First-principles data

Crystal	Symmetry	Case	measured	Method	Remark	Result
HfZr4C4As	I4/mmm	-	-	DFT (r2SCAN)	-	density of states within about 0.2 eV of the Fermi level 0.183 states/eV per atom
LaKF4	P4/mmm	-	-	PBEsol+U+D3(BJ)	-	shear modulus (Hill average) 31.72 GPa; Young's modulus (Hill average) 81.57 GPa; elastic constant C11 133.1 GPa; elastic constant C12 48.31 GPa; elastic constant C13 35.74 GPa
MgCdCoAs2O8	P1	-0.8% biaxial strain in the (001) plane	-	DFT (r2SCAN)	doubtful	hole mass (harmonic mean over directions) 5.165 m_e
CuCN	P6mm	-1.2% biaxial strain in the (11-20) plane	-	DFT (r2SCAN)	-	hole mass (harmonic mean over directions) 2.079 m_e; energy relative to the unstrained cell 5.317 meV/atom; mean in-plane stress, positive in tension -4.346 GPa
Ti4PtS10	C2/m	+3% biaxial strain in the (001) plane	-	rev-vdW-DF2	-	volume 19.6 Å³ per atom
C22H25Br2NO2S2Si	P-1	-	-	RS-DDH	-	calculated band gap 3.40 eV
Cd7Cu	Cmmm	-	-	PET-MAD-S 1.6 (machine-learned potential)	-	lowest optical phonon at the zone centre (negative if imaginary) 39.22 cm⁻¹
Sr4CaO5	I4/m	-	-	PBEsol+D3	-	elastic constant C33 224.0 GPa; elastic constant C44 60.66 GPa; Poisson's ratio (Hill average) 0.231; longitudinal speed of sound in a polycrystal 6.399 km/s; transverse speed of sound in a polycrystal 3.786 km/s; elastic Debye temperature 496.6 K
Hf3AlAs	Cmcm	-	-	DFT (LDA)	-	density of states within about 0.2 eV of the Fermi level 0.658 states/eV per atom
W2Ru5Ni	Amm2	+1% biaxial strain in the (001) plane	-	DFT (PBEsol)	-	density of states within about 0.2 eV of the Fermi level 0.700 states/eV per atom; energy relative to the unstrained cell 5.195 meV/atom; mean in-plane stress, positive in tension 6.018 GPa
Sc3AlTe6	R-3	-	-	HSEsol	-	calculated smallest direct gap 1.505 eV
t-LaVO4	-	+0.75% biaxial strain in the (001) plane	-	DFT (PBEsol)	-	energy relative to the unstrained cell 0.809 meV/atom; mean in-plane stress, positive in tension 1.405 GPa
ZnHg4S2Se3	Imm2	-	-	DFT (r2SCAN)	-	density 7.247 g/cm³; mean distance to the nearest neighbour 2.564 Å; lattice constant a 4.215 Å; lattice constant b 4.217 Å; lattice constant c 30.14 Å; mean distance from the Zn site to its 4 nearest neighbours 2.482 Å
Zn2SiSe4	I-42d	-	-	SevenNet-0 (machine-learned potential)	-	shear modulus (Hill average) 13.39 GPa; Young's modulus (Hill average) 35.36 GPa; elastic constant C11 41.44 GPa; elastic constant C12 26.54 GPa; elastic constant C13 27.68 GPa; elastic constant C33 50.34 GPa
Ag5FCl4	I4/mmm	-	-	WC	-	volume 20.2 Å³ per atom
Ca3WO6	Fm-3m	at 3 GPa	Ca3WO6 (P21/c) at ambient pressure: volume 12.91 Å³/atom (diffraction)	DFT (PBEsol)	-	volume 13.3 Å³ per atom